1. RbTlCuNbOTe3 (#14): DFT-r2SCAN modulus of rigidity 6 GPa, Young's modulus 15 GPa
2. SnO(SO4) (#15): DFT-HSE06 minimum vertical separation between the two lowest conduction bands near the CBM (HSE06, up to 5 eV) 2.74 eV
3. PdBi2 (#205): r2SCAN+rVV10 crystallographic density Dx 11.40 g/cm3, E_hull (compound itself excluded from the hull) 23 meV/atom, cohesive energy of the solid 3.38 eV per atom, D(EF) 0.36 per eV per atom [observed: PdBi2 (froodite, C2/m): density = 11.5 g/cm³ (synthetic, measured)]
4. SrBeSbH (P3m1): DFT-r2SCAN magnetic moment per atom 0.00 μB/atom
5. In2Al2C (#166), (0001) face: RPBE DFT (RPBE) adsorption energy for O* 0.47 eV
6. Cs2La2Ti3O10 (#139), (001) face: r2SCAN+U ionisation energy 2.85 eV
7. Li18CaMg2Hf6Zr6N24 (#12): DFT-r2SCAN E_form -1.41 eV per atom
8. RbGeOF (Pna21), Ga on Ge's site: derived from HSE06, and from the study of a defect (r2SCAN+rVV10, against HSE06's band edges) energy separation between the dopant's acceptor level and the closer band edge 2.07 eV
9. CuBe2AlTe4 (#82): DFT-HSE06 calculated lowest direct bandgap 2.40 eV
10. BaGa2Si4Te12 (I422): DFT-PBEsol E_form -0.27 eV per atom
11. TaNiGa (#74): DFT-r2SCAN E_form -0.39 eV per atom
12. CaRh2Sn (#225): DFT-r2SCAN E_form -0.58 eV per atom
13. AsO (#156): r2SCAN+rVV10 volume per atom 22.5 A^3/atom
14. Ba6Sr4Ac2Cu3O6N6 (#71): DFT-PBEsol E_surf for the lowest-energy termination of the most easily formed face 0.26 J/m²
15. MnAl (#2): DFT-r2SCAN magnetic moment per atom 0.00 μB/atom
16. defect chalcopyrite ZnAl2Te4, (100) face: r2SCAN+rVV10 IE (semilocal DFT) 6.11 eV, electron affinity at the semilocal level 4.06 eV
17. HfZnGa5P7 (#21), (061) face: DFT-r2SCAN (remark: may be polar) surface energy γ 0.99 J/m²
18. pyrochlore Y2Ti2O7 (Fd-3m): r2SCAN+U bulk modulus 203 GPa [observed: bulk modulus = 170.7 GPa (single crystal, resonant ultrasound spectroscopy)]
19. Ca5O4S (#166): DFT-HSE06 calculated lowest direct bandgap 3.63 eV
20. NbO2(NO3) (#15): rev-vdW-DF2 magnetic moment per atom 0.00 μB/atom
21. Mg5Cd2NiO8 (P4/mmm), face: (0 0 1): r2SCAN+U average surface energy γ_avg of the Wulff particle 0.70 J/m², surface area fraction of the dominant form on the equilibrium crystal shape 64 %, flatness of the crystal's equilibrium form 1.14, degree of elongation of the equilibrium particle shape 1, Wadell sphericity of the Wulff polyhedron 0.80, energy of formation of a 5 nm nanocrystal -2.228 eV per atom
22. CdAl2SiP4 (#7), neutral Cd monovacancy (V_Cd), cadmium chemical potential at its upper limit: DFT-r2SCAN formation energy 3.44 eV
23. Lu2YC (#156), pH: 7: a Pourbaix diagram (r2SCAN+D4, with tabulated energies of ions and oxides) aqueous decomposition free energy ΔG_pbx at 0 V and pH 7 4.35 eV per atom, fraction of non-O, non-H atoms dissolved or released as gas at pH 7 and 0 V 100 %, V(O-containing solid products)/V(parent) at pH 7, E = 0 V 0.0
24. Ag7BeZnIn23As16Se16 (P1): HSEsol crystallographic density Dx 5.71 g/cm3, E_hull (compound itself excluded from the hull) 20 meV/atom
25. ScAl13As14 (#146): r2SCAN+rVV10 magnetic moment per atom 0.00 μB/atom
26. Mg2Al2GeTe3 (#4): a search for surface states (r2SCAN) calculated portion of the bandgap spanned by surface states 0.06 eV, calculated energy depth to which empty surface states extend into the bandgap 0.06 eV
27. orthorhombic BaGe2: DFT-r2SCAN calculated bandgap energy 0.81 eV [observed: band gap = 1.0 eV (orthorhombic)]
28. Y3NiSb3 (#164): DFT-r2SCAN modulus of rigidity 39 GPa, Young's modulus 99 GPa
29. ZnInAsSe3 (#31), (120) face: r2SCAN+rVV10 surface energy γ 0.42 J/m²
30. LiCdGaS3 (#9), P replacing S (P_S): the study of a defect (r2SCAN+rVV10, along one configuration coordinate) width of the acceptor-related luminescence band at room temperature 0.41 eV, defect Huang-Rhys factor S 16.3
31. V6SiC4 (#63): DFT-r2SCAN calculated bandgap energy 0.00 eV
32. Mg13Cd4Al12 (#217), (100) face: DFT-r2SCAN work function φ 4.11 eV